r2SCAN run on Pb2TiO4 [I4/mmm] finished: net spin moment = 0.00 μB per atom
HSE06 run on Na2TiMoO6 [R3] finished: formation energy = -2.36 eV/atom
r2SCAN run on NaZrReH6 [P63mc] finished: formation energy = -0.33 eV/atom
r2SCAN run on NaVO3 [Cc] finished: V/N = 11.0 Å³/atom; vs observed: NaVO3 (Pnma): volume = 13.85 Å³/atom (diffraction)
isotropic Eliashberg theory in PBEsol run on Ti2NbIn [P4/mmm] finished: Tc (isotropic Migdal–Eliashberg) = 2.6 K
anisotropic Eliashberg theory in PBEsol run on CaZn5 [P6/mmm] finished: Tc (aniso. Eliashberg) = 0.4 K
an optimally tuned hybrid (PBE-based) run on NaAlSiS4 [I-4] finished: calculated smallest vertical gap minus fundamental gap at the optimally tuned hybrid level = 0.02 eV, tuned fraction of short-range exact exchange = 36.0 %, quadratic spread of the Wannier function used to tune the functional = 1.93 Å²
r2SCAN+rVV10 run on KSr3SbTe5 [R3m], no spin finished: formation energy = -1.33 eV/atom
r2SCAN run on Li2TeO4 [C2/m] finished: V/N = 11.1 Å³/atom; vs observed: Li2TeO4 (P4122): volume = 10.82 Å³/atom (diffraction)
r2SCAN run on WTc2Sn [Fm-3m] finished: r2SCAN electron-phonon resistivity at 300 K in the lowest-resistivity direction = 24.05 uOhm cm, resistivity anisotropy ρ_max/ρ_min (r2SCAN) = 1, electrical resistivity due to phonon scattering at 77 K, calculated with Ziman's formula and the r2SCAN functional = 3.71 uOhm cm, phonon-limited temperature coefficient of resistivity α (r2SCAN, 300 K) = 0.36 % per K, r2SCAN Drude scattering time τ at 300 K = 16.4 fs, r2SCAN plasma frequency = 3.52 eV
r2SCAN run on Ti2TaB4 [Pmm2] finished: room-temperature resistivity = 9.9 uOhm cm
a calculation of the electrons' pair interaction (RPA screening on LDA's bands, with Morel-Anderson retardation) run on Li5InB4 [P2/m] finished: Coulomb pseudopotential μ* for a phonon energy of 25 meV = 0.11
r2SCAN run on LiBaPO4 [P31c] finished: low-frequency dielectric constant = 8.5
scattering in proportion to the density of states in r2SCAN with spin-orbit coupling run on CaHgSn [P63mc], temperature: 300, doping: 20 finished: Seebeck coefficient at 300 K and an electron concentration of 10²⁰ cm⁻³ with a scattering rate proportional to the density of states = 18 uV/K, thermopower at p = 10²⁰ cm⁻³ and T = 300 K with a scattering rate proportional to the density of states = 31 uV/K
r2SCAN run on TiTaB4 [P6/mmm] finished: √⟨v_F²⟩ = 8.72 10⁵ m/s
HSE06 run on In2(NO2)Cl5 [C2] finished: calculated energy gap = 4.51 eV